With DFT-PBEsol, we obtain for NaTaN2 [I-42d] a mean atomic volume of 15.5 Å3/atom.

Calculations on monoclinic V3Ni2Ir [C2/m] with SevenNet-0 (machine-learned potential) yield a mean atomic volume of 12.5 Å3/atom.

With optPBE-vdW, we obtain for orthorhombic Ti2VTa3Ge3 [Amm2] a mean atomic volume of 16.3 Å3/atom.

Experimentally, MgWO4 (P2/c) has a volume of 11.00 Å³/atom (diffraction). Calculations on tetragonal MgWO4 [I4_1/a] with DFT-PBEsol yield a mean atomic volume of 10.8 Å3/atom.

With DFT-r2SCAN, we obtain for CuV2O6 [P-1] a mean atomic volume of 12.3 Å3/atom.

Calculations on tetragonal CaZn3Al [I4mm] with DFT-r2SCAN yield a mean atomic volume of 19.1 Å3/atom.

Calculations on monoclinic Cd8O2SeS5 [Pm] with DFT-HSE06 yield a mean atomic volume of 23.3 Å3/atom.

With EAM (force field), we obtain for Pt6Ag3AuCu4 [P1] a mean atomic volume of 14.2 Å3/atom.

Calculations on monoclinic Ag2Te2Se [C2/m] with DFT-r2SCAN yield a mean atomic volume of 26.3 Å3/atom.

Calculations on tetragonal Zr2SiGeO8 [I-4m2] with MACE-MPA-0+D3(BJ) (machine-learned potential) yield a mean atomic volume of 11.6 Å3/atom.

Calculations on RhPdAgIn [F-43m] with DFT-r2SCAN yield a mean atomic volume of 16.3 Å3/atom.

With PET-OMat-S (machine-learned potential), we obtain for cubic TiAuZn2 [F-43m] a mean atomic volume of 15.8 Å3/atom.

With DFT-PBEsol, we obtain for triclinic SnGe2SiC2 [P1] a mean atomic volume of 16.0 Å3/atom.

Calculations on YCuBi2 [P4/nmm] with DFT-PBEsol yield a mean atomic volume of 23.8 Å3/atom.

Calculations on trigonal PdNi2Au3Sn6 [P-3m1] with DFT-r2SCAN yield a mean atomic volume of 20.1 Å3/atom.

With OFR2, we obtain for Sc8TaSbS4 [Amm2] a mean atomic volume of 20.3 Å3/atom.